Calculated properties

According to HSE06, a (101) slab of Ca₄PtAu [P4/mmm, no. 123] (8.1 Å film) has an electronic density of states near the Fermi level (within about 0.2 eV) of 0.411 states/eV per atom.

At the rVV10 level, a sheet of WSnS₄ [Pmmn, no. 59] (3 layers) shows an electronic density of states near the Fermi level (within about 0.2 eV) of 0.368 states/eV per atom.

At the r2SCAN level, a (112̄0) slab of RbScHgBr₆ [P312, no. 149] (7.1 Å film) shows a surface energy γ of 0.09 J/m2.

At the r2SCAN+SOC level, a (112̄0) slab of KLiHgF₆ [P312, no. 149] (8.1 Å film) (remark: doubtful: the cells may differ in a second way, such as a distortion that only some of them made, so their differences needn't come from the stated change) shows an IP of 7.92 eV.

At the PBEsol level, a (010) slab of TaRu₆Ga₅ [Cmmm, no. 65] (6.4 Å film) shows a calculated band gap Eg of 0.00 eV.

According to r2SCAN+SOC, a (101̄0) slab of SrPt₂Ge [P6₃/mmc, no. 194] (3.8 Å film) has an electron work function of 4.36 eV.

According to WC, the (010) surface of Ag2AuGaF6 [C2/m] (4.3 Å film) has an IP of 6.36 eV.

According to HSE06, the neutral V_Cr defect in AuInCr₄S₈ [F4̄3m, no. 216] (28-atom cell, from the pure elements) (remark: doubtful: it includes the strain energy of another functional's geometry) has a defect formation enthalpy ΔHf of 5.49 eV.

According to PBEsol, a neutral Ge vacancy (site 2 of 6) in Ge5Si [C2] (48-atom cell) has a calculated gap between the highest occupied and lowest unoccupied levels of 0.000 eV.

According to r2SCAN, a neutral C interstitial in TiNb2Ru4Al [R-3m] (32-atom cell, from the pure elements) has a defect formation enthalpy ΔHf of 0.53 eV.

According to HSE06, a (112̄0) slab of Ti₃MoC₄ [R3̄m, no. 166] (4.6 Å film) has a calculated band gap Eg of 0.00 eV.

At the HSEsol level, a (001) film of NiCu₃ (about 13 Å thick ({10-10} on the underlying hexagonal axes), with Fe for the outermost Cu) shows a calculated band gap Eg of 0.00 eV.

At the r2SCAN+SOC level, the Ti_Zr defect in Zr₄Ru₇Si₆ [Im3̄m, no. 229] (1 in 8) shows an electronic density of states near the Fermi level (within about 0.4 eV) of 0.599 states/eV per atom.

According to r2SCAN, CeHg [Pm3̄m, no. 221] has an electronic density of states near the Fermi level (within about 0.2 eV) of 4.690 states/eV per atom, an average Fermi velocity of 1.003 10⁵ m/s, a spin polarisation of the electronic states near the Fermi level of 84.60 % and a largest local spin magnetic moment μ_spin of 0.929 Bohr magnetons.

According to r2SCAN, C substituting for As (site 1 of 4) in Ga7AlAs8 [Cmm2] (1 in 16) has a unit-cell parameter a of 7.886 Å, a b of 15.84 Å, a length of lattice vector c of 5.607 Å, an average of the 4 shortest interatomic distances from the doping site of 2.027 Å and an atomic volume change ΔΩ/Ω0 of -3.806 %.

According to LDA, a (101̄0) slab of K₄ZnSb₂ [R3̄m, no. 166] (5.1 Å film) has an IP of 2.06 eV.

According to LDA, a (101̄1) slab of Ba₂SeH₂ [P3̄m1, no. 164] (10.4 Å film) has an electron affinity of 1.22 eV.

According to r2SCAN, a (001) slab of CoNi₂Se₄ [C2/m, no. 12] (15.9 Å film) has an electronic density of states near the Fermi level (within about 0.2 eV) of 0.711 states/eV per atom.

According to r2SCAN, Cs₂KHSe₂O₈ [C2/m, no. 12] (remark: doubtful: the cell and its end members may not have kept one structure) has an energy relative to the composition-weighted average of Cs₃HSe₂O₈ and K₃HSe₂O₈ in their C2/m forms of 4.048 meV per atom.

According to DD-RSH-CAM, ordered Cd₀.₅Zn₀.₅S [F4̄3m, no. 216] has a calculated widest DOS gap near the Fermi level EF of 3.032 eV and a calculated gap between the highest occupied and lowest unoccupied levels of 3.032 eV.

At the vdW-DF-cx level, Ti₂Ru [Cmcm, no. 63] shows an electronic density of states near the Fermi level (within about 0.2 eV) of 0.807 states/eV per atom.

Experiment gives undoped ZrS (NaCl type, Fm-3m) a band gap of 0 eV (a metal, no gap). At the HSE06 level, the Bi_Zr defect in ZrS [I4₁md, no. 109] (1 in 18) shows a calculated widest DOS gap near the Fermi level EF of 0.254 eV and a calculated gap between the highest occupied and lowest unoccupied levels of 0.000 eV.

In the lab, undoped Ag1.5Cu1.5PS4 (alloy, Pmn21) shows a band gap of 2.37 eV (diffuse reflectance). According to GW (G0W0 from r2SCAN), the Co_Cu defect (site 2 of 3) in Ag₃Cu₃P₂S₈ [P1, no. 1] (1 in 6) has a calculated widest DOS gap near the Fermi level EF of 0.926 eV and a calculated gap between the highest occupied and lowest unoccupied levels of 0.926 eV.

According to PBEsol, a (010) slab of SiGe₂N₄ [P2₁/m, no. 11] (4.5 Å film) has an electron affinity of 5.53 eV.